DFT results

BaSnS2 (P21/c) | r2SCAN+D3(BJ)-ATM | volume: 29.0 Å³ per atom [expt.: volume 28.57 Å³/atom (diffraction)]
HfGe2SiO8 (Pmmm, no. 47), uniaxial [001] strain of +1% | SevenNet-0 (machine-learned potential) | volume: 10.2 Å³ per atom
Hf5SiN8 (I-4, no. 82) | DFT (LDA) | volume: 12.3 Å³ per atom
gamma-TiCu, at 5 GPa | DFT-PBEsol | volume: 13.4 Å³ per atom [expt.: TiCu (P4/nmm) at ambient pressure: volume 14.22 Å³/atom (diffraction)]
HfTaC2 (P4/mmm, no. 123) | SevenNet-l3i5 (machine-learned potential) | volume: 11.8 Å³ per atom
HfNi2Si2 (I4/mmm, no. 139), under biaxial strain of +1.6% in the (001) plane | DFT-r2SCAN | volume: 13.5 Å³ per atom
BaSrZr2S6 (P-6m2, no. 187) | PET-OMAD-S (machine-learned potential) | volume: 23.9 Å³ per atom
NaBiS2 (R-3m, no. 166), under biaxial strain of +0.8% in the (0001) plane | DFT-PBEsol | volume: 23.6 Å³ per atom
Ba3ZrTiSnO9 (Amm2, no. 38) | MACE-MPA-0 (machine-learned potential) | volume: 14.4 Å³ per atom
3R-NbS2 | GFN1-xTB (tight binding) (remark: doubtful: it relaxed to a cell whose proportions differ from the given one's by over 8%) | volume: 15.9 Å³ per atom
Nb4CN3 (Cmmm, no. 65) | DFT-PBEsol | volume: 10.6 Å³ per atom
Ba2ZnWO6 (Fm-3m) | PET-OMat-S (machine-learned potential) | volume: 14.1 Å³ per atom [expt.: volume 13.37 Å³/atom (diffraction)]
PdPtGeSi (Pm), at 5 GPa | PET-OMAD-S (machine-learned potential) | volume: 14.9 Å³ per atom
ZrO2 (P42/nmc), at 3 GPa | rigid-ion Morse (force field) (remark: doubtful) | volume: 10.9 Å³ per atom [expt.: ZrO2 (P42/nmc) at ambient pressure: volume 11.16 Å³/atom (diffraction)]
GdYbAl2O6 (P-3m1), at 2.5 GPa | MACE-MPA-0+D3(BJ) (machine-learned potential) | volume: 11.7 Å³ per atom
In4PSb3 (Cm, no. 8), under biaxial strain of +0.8% in the (010) plane | DFT-PBEsol | volume: 32.5 Å³ per atom
Ge4TeSe3 (R3m, no. 160), uniaxial [0001] strain of +3.6% | DFT-PBEsol | volume: 23.6 Å³ per atom
AgSbOTe (P3m1), at 4 GPa | PBE+D3(BJ) | volume: 19.6 Å³ per atom
InBNP (P3m1) | PBE+D3(BJ) | volume: 16.0 Å³ per atom
RuPtIr2Si8 (P2/m, no. 10), at 2.5 GPa | PET-OMAD-S (machine-learned potential) | volume: 15.0 Å³ per atom
Au | DFT-PBE | volume: 17.9 Å³ per atom [expt.: volume 16.96 Å³/atom (diffraction)]
Nb4C2PS (P-6m2, no. 187), under biaxial strain of -1.2% in the (0001) plane | SevenNet-l3i5 (machine-learned potential) | volume: 13.8 Å³ per atom
Bi2Ru2O7 pyrochlore, under biaxial strain of +0.5% in the (001) plane | DFT (LDA) | volume: 12.1 Å³ per atom
Ge3Si5 (Cm, no. 8), uniaxial [100] strain of +0.75% | GFN1-xTB (tight binding) | volume: 22.9 Å³ per atom